Compound & Symmetry & experiment & Method & Remark & Result \\
\hline
CrMoCl$_6$ & R3 & - & r2SCAN+rVV10 & the magnetic order is undecided & net spin moment 0.75 μB/atom \\
LiSrGaN2 & P2/m & - & DFT (r2SCAN) & - & net spin moment 0.00 μB/atom \\
Th$_2$Rh$_3$Si$_5$ & Ibam & - & DFT-PBE & - & volume 17.4 Å³ per atom \\
Mg$_2$InO$_2$(BO$_3$) & Cmc2$_1$ & - & DFT (r2SCAN) & - & volume 10.3 Å³ per atom \\
Cs2In3Br9 & P-3m1 & - & DFT (r2SCAN) & - & calculated density 4.54 g cm⁻³; signed distance to the hull of all other phases (positive above) 36 meV/atom; E$_{coh}$ per atom 2.76 eV/atom \\
SnTaS2 & P63/mmc & volume 20.49 Å³/atom (diffraction) & DFT (r2SCAN) & - & volume 21.0 Å³ per atom \\
Sr$_3$BiCrO$_3$ & P6$_3$/m & - & DFT (r2SCAN) & - & calculated density 5.52 g cm⁻³; E$_{coh}$ per atom 4.77 eV/atom \\
TlYS$_2$ & R-3m & - & DFT (r2SCAN) & - & calculated density 5.66 g cm⁻³; E$_{coh}$ per atom 4.76 eV/atom \\
magnesium tellurite & R-3 & - & r2SCAN+rVV10 & - & calculated density 4.55 g cm⁻³; signed distance to the hull of all other phases (positive above) 25 meV/atom; E$_{coh}$ per atom 4.51 eV/atom \\
ScMoBr$_6$ & Pmma & - & r2SCAN+U & - & ΔE$_f$ -1.39 eV/atom \\
Pr2NiPtO6 & P21/c & - & DFT (r2SCAN) & - & volume 12.3 Å³ per atom \\
BeMnO$_2$ & I-42d & - & PBE+U & - & largest atom-resolved magnetic moment 4.02 μB; saturation magnetic polarisation J$_s$ 0.00 T; energy of the lowest non-ferromagnetic order relative to the ferromagnetic state -169 meV per magnetic atom \\